First-principles data

Crystal	Symmetry	Case	lab value	Theory	Remark	Result
Sc3CoIn2	P4/mmm	(110) surface, 9.0 Å film	-	DFT (LDA)	doubtful: it includes the strain energy of another functional's geometry	surface energy 1.40 J/m²
IrV3	Fm-3m	-	-	r2SCAN+rVV10	-	density of states within about 0.2 eV of the Fermi level 0.624 states/eV per atom; mean Fermi velocity 2.750 10⁵ m/s
CoRuTa2Si2	R-3m	(11-20) surface, 3.9-Å-thick slab	-	r2SCAN+rVV10	-	density of states within about 0.2 eV of the Fermi level 0.967 states/eV per atom
Al5Ni4Ta	P4/mmm	(110) surface, 8.0-Å-thick slab	-	r2SCAN+rVV10	doubtful	density of states within about 0.2 eV of the Fermi level 0.582 states/eV per atom
TaLaN2O	Fmm2	point defect As_N (6-fold site), 1 out of 16	-	DFT-r2SCAN	-	substitution energy 3.81 eV
ordered Hf0.5Ti0.5Ni	P2_1/m	(010) surface, 7.9-Å-thick slab	-	DFT-PBEsol	-	density of states within about 0.2 eV of the Fermi level 0.988 states/eV per atom
MoCaBa2O6	C2/m	(010) surface, 8.8-Å-thick slab	-	DFT-r2SCAN	-	surface energy 1.07 J/m²
Rh3BSn	P4/mbm	-	-	SevenNet-0 (machine-learned potential)	without LO-TO splitting	top optical phonon 473 cm⁻¹
TiNi2Te3	P21/m	Hf substituting for Ti, 1 in 4	-	rev-vdW-DF2	doubtful: it includes the strain energy of another functional's geometry	substitution energy -0.26 eV
SrCu2As2	P4/nmm	(100) surface, 8.5 Å film	bulk SrCu2As2 (I4/mmm): band gap 0 eV (metallic, no gap)	r2SCAN+SOC	-	calculated band gap 0.00 eV
MnCo3Fe6Ni6	I4mm	-	-	DFT-HSE06	-	net moment 2.02 μB per atom
Cu2CoTi	Fmmm	-	-	SevenNet-l3i5 (machine-learned potential)	-	bulk modulus 157 GPa